We ran r²SCAN+D4 on a neutral Va<sub>S</sub> center (site 1 of 2) in monoclinic AgS<sub>2</sub> in P2/c (simulation box of 24 atoms) and found that its calculated maximum gap around the Fermi energy is 1.054 eV and its calculated HOMO-LUMO gap is 0.121 eV.
When the (100) surface of MgZn2S2Te in Imm2 (4.0 Å film) is calculated with HISS, the ionization energy is 6.1 eV.
We ran LDA on a neutral Se-on-Te antisite in Hg4Se3Te in Pmn21 (32-atom cell, from the pure elements) and found that its E<sub>form</sub> is -0.2 eV.
We ran HSE12s on a freestanding sheet of monoclinic Pt<sub>3</sub>SnS<sub>8</sub> in P2/m (2L) and found that its ionization energy is 6.8 eV.
We ran SCAN+rVV10 on As substituting for O (next to 4 Al) in MgAl2O4 in Cmcm (1 in 40) and found that its net spin magnetic moment per cell is 1 μB and its largest local spin magnetic moment μ<sub>spin</sub> is 0.389 μB.
We ran SevenNet-0 (machine-learned potential) on monoclinic CoFe<sub>5</sub>Ti<sub>7</sub> in Cm and found that its cell volume per atom is 13 Å^3/atom.
We ran r2SCAN on monoclinic PdCo<sub>2</sub>Y<sub>4</sub> in C2/m and found that its lattice parameter along the a axis is 8.231 Å, its unit cell dimension b is 4.753 Å, its unit cell dimension c is 8.218 Å, its mass density is 6.356 g/cm3, its average distance from each atom to its closest neighbor is 2.879 Å and its mean separation ⟨d⟩ between cobalt and its 8 closest neighbors is 2.910 Å.
When orthorhombic AgPt<sub>3</sub>Sr<sub>2</sub>Ge<sub>4</sub> in C222 is calculated with PBEsol, the electronic density of states near the Fermi level (within about 0.4 eV) is 0.454 states/eV per atom.
We ran r²SCAN+SOC on a neutral P vacancy (site 1 of 2) in In2PSb in P-3m1 (36-atom cell, from the pure elements) (remark: doubtful) and found that its E<sub>form</sub> is 0.9 eV.
Experimentally, Ag2HgSnSe4 (Pmn21) has a volume of 27.13 Å³/atom (diffraction). We ran r2SCAN on Ag2HgSnSe4 in Pmn21 and found that its cell volume per atom is 28 Å^3/atom.
When cubic Nb<sub>4</sub>Na<sub>3</sub>KO<sub>12</sub> in Im-3m is calculated with r2SCAN (remark: doubtful: the cell and its end members may not have kept one structure), the formation energy referenced to the Pm-3m phases of KNbO<sub>3</sub> and NaNbO<sub>3</sub> is 1.113 meV/atom.
When OsCsNO3 (Pnma) is measured, the volume is 20.53 Å³/atom (diffraction). We ran PBEsol on orthorhombic OsCsNO<sub>3</sub> in Pnma and found that its cell volume per atom is 20 Å^3/atom.
When a Pt<sub>Pd</sub> center in tetragonal PdMgSrSi<sub>2</sub> in I-4m2 (1 out of 5) is calculated with PBEsol, the substitution energy is -0.4 eV.
We ran PBEsol on the tetragonal Cu<sub>8</sub>CaAs<sub>4</sub> (101) surface in I4/m (slab thickness = 10.7 Å) and found that its electronic density of states near the Fermi level (within about 0.2 eV) is 0.373 states/eV per atom.
We ran PBEsol on a (010) film of Ca2Ga3Al (about 9 Å thick (on the ordered crystal's own axes), with Zn for the outermost Al) and found that its average distance from each atom to its closest neighbor is 2.777 Å, its thickness t measured between outermost atomic centres is 7.008 Å and its first-neighbor distance from a substitutional site to the film's host atoms is 2.600 Å.
We ran r²SCAN+rVV10 on a Fe<sub>Cu</sub> center in delafossite AlCuO<sub>2</sub> in R-3m (14.3% Fe doping) and found that its net spin magnetic moment per cell is 3 μB and its largest local spin magnetic moment μ<sub>spin</sub> is 2.811 μB.
When the monoclinic Ni<sub>5</sub>Ta (110) surface in C2/m (slab thickness = 12.8 Å) is calculated with EAM (force field), the γ<sub>surf</sub> is 2.1 J m⁻².
Experiment gives undoped MgSiO3 (enstatite, Pbca) a band gap of 8.8 eV (300 K, normal-incidence specular reflectance). When a Cr<sub>Si</sub> center in MgSiO<sub>3</sub> post-perovskite (16.7% Cr doping) is calculated with DD-PBE0, the calculated maximum gap around the Fermi energy is 3.916 eV, the calculated HOMO-LUMO gap is 3.916 eV, the net spin magnetic moment per cell is 2 μB and the largest local spin magnetic moment μ<sub>spin</sub> is 1.807 μB.
When a neutral Va<sub>Si</sub> center (9-fold site) in hexagonal Pd<sub>6</sub>BaSi<sub>4</sub> in P-6m2 (33-atom host supercell, chemical potentials taken from the elemental phases) is calculated with HSE06 (remark: doubtful: it includes the strain energy of another functional's geometry), the E<sub>form</sub> is 1.8 eV.
When a neutral Va<sub>Ta</sub> center (site 1 of 3) in monoclinic Nb<sub>3</sub>Ta<sub>3</sub>AsP<sub>5</sub> in Cm (36-atom host supercell, chemical potentials taken from the elemental phases) is calculated with LDA (remark: doubtful: it includes the strain energy of another functional's geometry), the E<sub>form</sub> is 4.3 eV.
When the monoclinic Zn<sub>2</sub>Hg<sub>2</sub>CdTe<sub>5</sub> (100) surface in C2 (slab thickness = 5.0 Å) is calculated with HSE06, the conduction band minimum below the vacuum level is 3.0 eV.
We ran PBEsol on the rhombohedral ZrScPSe (11-20) surface in R3m (slab thickness = 7.3 Å) and found that its γ<sub>surf</sub> is 1.5 J m⁻².
When a Rb<sub>Cs</sub> center in cubic NiKCs<sub>2</sub>F<sub>6</sub> in Fm-3m (1 out of 8) is calculated with AM05, the electronic density of states near the Fermi level (within about 0.4 eV) is 0.342 states/eV per atom, the spin polarization P close to the Fermi level is 63.03 %, the net spin magnetic moment per cell is 4.016 μB and the largest local spin magnetic moment μ<sub>spin</sub> is 0.774 μB.
Experiment gives bulk InNi3 (P63/mmc) a band gap of 0 eV (a metal, no gap). When the Cu3Au-type InNi<sub>3</sub> (311) surface (slab thickness = 6.7 Å) is calculated with HSE06, the calculated band-gap energy is 0.0 eV.